According to HSE06@PBE, alpha-sodium metaaluminate in #166 ((0001) biaxial strain, ε = -1.2%) has a computed bandgap energy of 6.60 eV.
According to PBE, Al1 In1 N2 in #156 ((11-20) biaxial strain, ε = +1%) has a computed bandgap energy of 0.75 eV. When Al0.5In0.5N (alloy, wurtzite, P63mc) is measured, the optical gap is 2.56 eV (film, sputtered on sapphire, degenerate n-type 10^20-10^21 cm-3, Burstein-Moss shifted).
At the r2SCAN level, Al1 In1 N3 Y1 in #44 shows a computed bandgap energy of 1.85 eV.
According to GW (G₀W₀@PBE), marcasite-type osmium diphosphide (remark: doubtful: the step to a band edge, which was taken from another method's bands, may not hold here) has a computed bandgap energy of 0.97 eV. In experiments on it, the band gap is 1.2 eV (C18).
At the LAK level, titania in #154 ((0001) biaxial strain, ε = -1.6%) shows a computed bandgap energy of 4.00 eV. Measurements on unstrained TiO2 (I41/amd) find a band gap of 3.17 eV (powder, 295 K, diffuse reflectance).
According to PBEsol, Hf2 K1 La1 O6 in #123 (at 6 GPa) has a computed bandgap energy of 3.48 eV.
At the HSE06@PBE level, Mg4 S1 Te3 in #115 ((001) in-plane biaxial strain of +1.5%, no out-of-plane cell relaxation) shows a computed bandgap energy of 2.79 eV.
According to PBE0, LiInBr4 in Cmmm has a computed bandgap energy of 3.38 eV.
At the GW (G₀W₀@PBE) level, lead titanium oxide in #221 (lattice parameters set to PbZrO<sub>3</sub> values) shows a computed bandgap energy of 2.51 eV.
At the r²SCAN+D3(BJ) level, Hf1 Pt1 Se4 in #12 shows a computed bandgap energy of 0.18 eV.
According to PBEsol, Sc2InN3 in P-3m1 (+2% uniaxial strain along [0001]) has a computed bandgap energy of 0.86 eV.
According to PBE+D3(BJ), rock-salt lanthanum monophosphide in #225 ((001) biaxial strain, ε = -1.5%) has a computed bandgap energy of 0.00 eV.
At the GW (G₀W₀@PBEsol) level, gallium(III) nitride ((10-10) in-plane biaxial strain of +2.4%, no out-of-plane cell relaxation) shows a computed bandgap energy of 2.31 eV. As measured, unstrained GaN (P63mc) has a band gap of 3.5 eV (bulk).
According to vdW-DF-cx, Hf1 O6 Sn1 Sr2 in #123 has a computed bandgap energy of 2.17 eV.
According to HSE06@PBE, HfZrSi2O8 in Amm2 (at 3 GPa) has a computed bandgap energy of 4.39 eV.
At the PBEsol level, lithium indium sulfide in #156 (remark: doubtful) shows a computed bandgap energy of 0.64 eV. In experiments on LiInS2 (Pna21), the band gap is 3.59 eV (298 K).
At the LDA level, Mg6InSn in P4/mmm shows a computed bandgap energy of 0.00 eV.
At the PW91 level, a two-dimensional crystal of In1 Sb1 Se1 Te2 (under an in-plane biaxial strain of +3%) shows a computed bandgap energy of 0.51 eV.
At the LDA level, tetragonal yttrium oxide chloride ((001) biaxial strain, ε = +3%) shows a computed bandgap energy of 4.73 eV.
At the HSE06@PBE level, Cd1 O4 Sn2 Zn1 in #44 (at 3 GPa) shows a computed bandgap energy of 1.06 eV.
At the PBE level, a two-dimensional crystal of bismuth trichloride (uniaxial strain ε<sub>yy</sub> = +0.8%, y in-plane and ⊥ shortest lattice vector) shows a computed bandgap energy of 3.34 eV.
At the PBEsol level, Hf2 O8 Sn1 Zr1 in #25 shows a computed bandgap energy of 2.56 eV.
At the revPBE+D3(BJ) level, Br3 K1 Li1 in #167 shows a computed bandgap energy of 0.00 eV.
At the GLLB-SC level, wurtzite-derived magnesium germanium nitride (uniaxial [010] strain of +3%, laterally clamped) shows a computed bandgap energy of 4.38 eV. Experiment gives MgGeN2 (Pna21) a band gap of 4.28 eV (film, optical transmittance).
At the r²SCAN+rVV10 level, Cd1 O2 Zn1 in #99 (lattice parameters set to SnZnO<sub>2</sub> values) shows a computed bandgap energy of 0.00 eV.
At the r2SCAN level, Hf1 N4 Ti1 Zr2 in #10 ((001) biaxial strain, ε = +2.4%) shows a computed bandgap energy of 0.00 eV.
At the optB88-vdW level, Al1 Ga1 In2 O6 in #8 (applied [100]–[010] shear of +2.25%) shows a computed bandgap energy of 2.02 eV.
At the r2SCAN level, C5 Si4 Sn1 in #156 (at 1.5 GPa) shows a computed bandgap energy of 0.93 eV.
According to LDA, Nb1 O6 Sr2 Zr1 in #87 ((100) biaxial strain, ε = +2.4%) has a computed bandgap energy of 0.00 eV.
At the PBE0@PBE level, Cd1 F4 Sr1 in #166 (at 8 GPa) shows a computed bandgap energy of 7.39 eV.
At the rVV10 level, zinc-blende SiGe shows a computed bandgap energy of 0.65 eV. Experiment gives Si0.5Ge0.5 (alloy, amorphous) an optical gap of 1.45 eV (film, hydrogenated a-Si,Ge:H, about 50 at.% Ge, glow discharge, Tauc plot).
According to HSE06@PBE, Ba1 Hf2 O6 Sr1 in #123 (applied [001]–[110] shear of +4.5%) has a computed bandgap energy of 5.21 eV.